Simulation summary

At the AM05 level, Hf2AlN [R3m, rhombohedral] shows a density of states within about 0.2 eV of the Fermi level of 0.359 states/eV per atom and a mean Fermi velocity of 5.004 10⁵ m/s.

At the PET-MAD-S 1.6 (machine-learned potential) level, Sn7S6Se [R-3, rhombohedral] shows a formation energy of -0.42 eV per atom.

According to rev-vdW-DF2, Te [P2_1, monoclinic] has a density of 5.815 g/cm³, a mean distance to the nearest neighbour of 2.868 Å, a lattice constant a of 5.733 Å, a lattice constant b of 4.419 Å, a lattice constant c of 5.752 Å and a β of the conventional cell of 90.45 °. As measured, Te (rhombic (as listed), metallic) has a density of 6.25 g/cm³.

According to PET-MAD-S 1.6 (machine-learned potential), Sc2TlInSe4 [P2/m, monoclinic] has a shear modulus (Hill average) of 27.98 GPa, a Young's modulus (Hill average) of 69.35 GPa, a Poisson's ratio (Hill average) of 0.239, a longitudinal speed of sound in a polycrystal of 3.747 km/s, a transverse speed of sound in a polycrystal of 2.194 km/s and an elastic Debye temperature of 244.8 K.

At the DD-r2SCANH level, Sr3V2O8 [C2] (+1.6% biaxial strain in the (001) plane) shows a computed band gap of 6.35 eV. Experiment gives unstrained Sr3V2O8 (R-3m) an optical gap of 3.75 eV (powder, diffuse reflectance edge).

According to r2SCAN+D3(BJ), Hf5S2Se6Te2 [P3m1] has a computed band gap of 0.00 eV.

At the HSE12s level, YHfPt2 [P4/mmm, tetragonal] shows a computed band gap of 0.00 eV.

According to HSE06+D3(BJ), Sb2STe2 [P2/m, monoclinic] (remark: doubtful: it includes the strain energy of another functional's geometry) has a formation energy of -0.13 eV per atom.